## NbC [P-6m2]
PET-MAD-S 1.6 (machine-learned potential) results
remark: without LO-TO splitting
highest phonon wavenumber at q = 0 (without LO–TO splitting): 446 cm^-1
lab value: NbC (Fm-3m): zone-centre TO phonon = 17 THz (zone-centre optical mode, TO and LO not distinguished)

## TaNb3As2P2 [Pmm2]
SevenNet-l3i5 (machine-learned potential) results
remark: without LO-TO splitting
highest phonon wavenumber at q = 0 (without LO–TO splitting): 341 cm^-1

## cassiterite (SnO2)
DFT (PBEsol) results
remark: without LO-TO splitting
highest phonon wavenumber at q = 0 (without LO–TO splitting): 733 cm^-1
lab value: highest zone-centre phonon = 782 cm⁻¹ (rutile, single crystal, B2g, Raman active)

## SnSi4C [P3m1]
MACE-MPA-0 (machine-learned potential) results
remark: doubtful: it relaxed to a cell whose proportions differ from the given one's by over 8%; without LO-TO splitting
highest phonon wavenumber at q = 0 (without LO–TO splitting): 626 cm^-1

## SiGe [Imm2], +2% biaxial strain in the (001) plane, other dimensions held
SevenNet-0 (machine-learned potential) results
remark: without LO-TO splitting
highest phonon wavenumber at q = 0 (without LO–TO splitting): 379 cm^-1
lab value: Si0.5Ge0.5 (diamond-type random alloy, Fd-3m): highest zone-centre phonon = 490 cm⁻¹ (film, 300 K, Raman scattering)

## YScN2 [P4/mmm]
DFT (PBEsol) results
remark: without LO-TO splitting
highest phonon wavenumber at q = 0 (without LO–TO splitting): 530 cm^-1

## Zn2LaSbO6 [R-3]
DFT (PBEsol) results
remark: without LO-TO splitting
highest phonon wavenumber at q = 0 (without LO–TO splitting): 660 cm^-1

## L12-ordered Cu3Ag, -1% biaxial strain in the (001) plane
EAM (force field) results
remark: without LO-TO splitting
highest phonon wavenumber at q = 0 (without LO–TO splitting): 238 cm^-1

## Ruddlesden-Popper Ba2SnO4, +3% biaxial strain in the (110) plane, other dimensions held
DFT (PBEsol) results
remark: without LO-TO splitting
highest phonon wavenumber at q = 0 (without LO–TO splitting): 555 cm^-1

## cubic double perovskite Sr2ZnWO6, at 2 GPa
PET-OMat-S (machine-learned potential) results
remark: without LO-TO splitting
highest phonon wavenumber at q = 0 (without LO–TO splitting): 843 cm^-1
lab value: Sr2ZnWO6 (P21/c) at ambient pressure: highest zone-centre phonon = 855 cm⁻¹ (powder, Raman)

## PbHfO3 [Pm-3m], on the lattice of PbTiO3
RPBE results
remark: without LO-TO splitting
highest phonon wavenumber at q = 0 (without LO–TO splitting): 722 cm^-1

## rock-salt YSb [Fm-3m]
PET-OMat-S (machine-learned potential) results
remark: without LO-TO splitting
highest phonon wavenumber at q = 0 (without LO–TO splitting): 152 cm^-1

## Zn4As2S [P3m1]
SevenNet-0 (machine-learned potential) results
remark: without LO-TO splitting
highest phonon wavenumber at q = 0 (without LO–TO splitting): 370 cm^-1

## Be3ZnO4 [I-42m], +1.5% biaxial strain in the (001) plane, other dimensions held
DFT (PBEsol) results
remark: without LO-TO splitting
highest phonon wavenumber at q = 0 (without LO–TO splitting): 757 cm^-1

## Co3Cu5 [P2/m]
EAM (force field) results
remark: without LO-TO splitting
highest phonon wavenumber at q = 0 (without LO–TO splitting): 298 cm^-1

## CsCl-type NiMn, -2% biaxial strain in the (001) plane
DFT (PBE) results
remark: without LO-TO splitting
highest phonon wavenumber at q = 0 (without LO–TO splitting): 249 cm^-1

## BaSrO2 [P4/mmm], at 12 GPa
DFT (PBEsol) results
remark: without LO-TO splitting
highest phonon wavenumber at q = 0 (without LO–TO splitting): 344 cm^-1

## AgLiCl2 [R-3m]
PBE+D3 results
remark: without LO-TO splitting
highest phonon wavenumber at q = 0 (without LO–TO splitting): 316 cm^-1

## Ge5Sn7 [P3m1]
DFT (PBE) results
remark: without LO-TO splitting
highest phonon wavenumber at q = 0 (without LO–TO splitting): 244 cm^-1

## B2 YZn [Pm-3m]
DFT-LDA results
remark: without LO-TO splitting
highest phonon wavenumber at q = 0 (without LO–TO splitting): 151 cm^-1

## Hg3Zn5Te8 [P3m1]
Stillinger-Weber (force field) results
remark: without LO-TO splitting
highest phonon wavenumber at q = 0 (without LO–TO splitting): 272 cm^-1

## IrCoSi2 [Pmn21]
MACE-MPA-0 (machine-learned potential) results
remark: doubtful: it relaxed to a cell whose proportions differ from the given one's by over 8%; without LO-TO splitting
highest phonon wavenumber at q = 0 (without LO–TO splitting): 458 cm^-1

## Mg2Cd2S3Se [Cmmm], +1% biaxial strain in the (010) plane
PET-OMAD-S (machine-learned potential) results
remark: without LO-TO splitting
highest phonon wavenumber at q = 0 (without LO–TO splitting): 279 cm^-1

## cubic BaSnO3 [Pm-3m], -1.5% uniaxial strain along [110]
rigid-ion Morse (force field) results
remark: without LO-TO splitting
highest phonon wavenumber at q = 0 (without LO–TO splitting): 692 cm^-1
lab value: BaSnO3 (cubic perovskite, Pm-3m): highest zone-centre phonon = 723 cm⁻¹ (single crystal, LO3 mode, flux-grown, far-IR spectroscopy)

## TaV2MoO6 [R3]
CHGNet 0.3.0 (machine-learned potential) results
remark: doubtful: it relaxed to a cell whose proportions differ from the given one's by over 8%; without LO-TO splitting
highest phonon wavenumber at q = 0 (without LO–TO splitting): 523 cm^-1

## CdCl2-type NiCl2 [R-3m]
PBE+D3(BJ) results
remark: without LO-TO splitting
highest phonon wavenumber at q = 0 (without LO–TO splitting): 262 cm^-1

## SrAu2ZrSe4 [Imm2]
PET-OMAD-S (machine-learned potential) results
remark: without LO-TO splitting
highest phonon wavenumber at q = 0 (without LO–TO splitting): 246 cm^-1

## Pb3ZrHf2O9 [P4/mmm]
SevenNet-l3i5 (machine-learned potential) results
remark: without LO-TO splitting
highest phonon wavenumber at q = 0 (without LO–TO splitting): 717 cm^-1

## ZrSnSe3Te, isolated sheet
DFT (PBEsol) results
remark: without LO-TO splitting
highest phonon wavenumber at q = 0 (without LO–TO splitting): 247 cm^-1

## MnFe [P4/mmm], +2.4% uniaxial strain along [001]
MEAM (force field) results
remark: without LO-TO splitting
highest phonon wavenumber at q = 0 (without LO–TO splitting): 209 cm^-1

## SiO2 [Pna21], +1.6% uniaxial strain along [001]
BKS (force field) results
remark: doubtful: this method may have relaxed the cell to another structure than the given one; without LO-TO splitting
highest phonon wavenumber at q = 0 (without LO–TO splitting): 1256 cm^-1
lab value: unstrained SiO2 (rutile (stishovite), P42/mnm): highest zone-centre phonon = 967 cm⁻¹ (Raman scattering)

## MgCdHgSe3 [P3m1]
DFT (PBEsol) results
remark: without LO-TO splitting
highest phonon wavenumber at q = 0 (without LO–TO splitting): 279 cm^-1